DFT results

Q: What does hybrid DFT (HSE06) give for CoPt5Cu6 (P-62m) (remark: doubtful)?
A: The volume is 13.6 Å³/atom.

Task: estimate the DFT (r2SCAN) result for GeTiO4 (#13).
Answer: volume 9.7 Å³/atom

Task: estimate the DFT (PBEsol) result for Zn2OSe (P3m1) (at 1 GPa).
Answer: volume 16.5 Å³/atom

Task: estimate the DFT (PBEsol) result for Pd5Sn (#12) (under biaxial strain of +1.5% in the (010) plane).
Answer: volume 15.4 Å³/atom

Task: estimate the DFT (LDA) result for delafossite PdCoO2 (R-3m) (+1.2% biaxial strain in the (0001) plane).
Answer: volume 10.0 Å³/atom

Q: What does r2SCAN+D3(BJ) give for GeS2 (germanium(IV) sulfide) (#14)?
A: The volume is 24.3 Å³/atom.
Measurements on GeS2 (I-42d) find a volume of 22.88 Å³/atom (diffraction).

Task: estimate the SOGGA11 result for Mg3AgCu2 (#123).
Answer: volume 17.5 Å³/atom

Task: estimate the DFT (r2SCAN) result for AuGaI4 (#82).
Answer: volume 39.7 Å³/atom

Task: estimate the DFT (r2SCAN) result for PbSbO2Br (#107).
Answer: volume 19.8 Å³/atom

Q: What does hybrid DFT (HSE06) give for NiAuIn (#74) (ε_[010] = +2%, uniaxial)?
A: The volume is 18.5 Å³/atom.

Q: What does PET-MAD-S 1.6 (machine-learned potential) give for BaSr3Co2Pd2N2 (#69) (under biaxial strain of +0.5% in the (010) plane)?
A: The volume is 20.9 Å³/atom.

Task: estimate the SevenNet-0+D3(BJ) (machine-learned potential) result for K2TeO4 (dipotassium tellurate) (#121).
Answer: volume 26.0 Å³/atom
Measurements on K2TeO4 (Pnma) find a volume of 18.52 Å³/atom (diffraction).

Task: estimate the DFT (PBEsol) result for Hf3TaIn8 (#139).
Answer: volume 22.2 Å³/atom

Q: What does DFT (r2SCAN) give for PdInSn (#131)?
A: The volume is 22.2 Å³/atom.

Task: estimate the DFT (r2SCAN) result for Na3Li3H4At2 (#21).
Answer: volume 17.8 Å³/atom

Task: estimate the PET-MAD-S 1.6 (machine-learned potential) result for NaAu3TiS4 (P-43m).
Answer: volume 23.0 Å³/atom